Simulation summary

PW91+U predicts that rhombohedral InSbNi₂O₆ (space group No. 146) (-2% (0001) biaxial strain) has a maximum local spin moment of 1.710 μB. In the lab, unstrained InSbNi2O6 (trigonal corundum-related Ni3TeO6 type, R3) shows an ordered moment of 1.89 μB (for Ni, 1.7 K, neutron powder diffraction).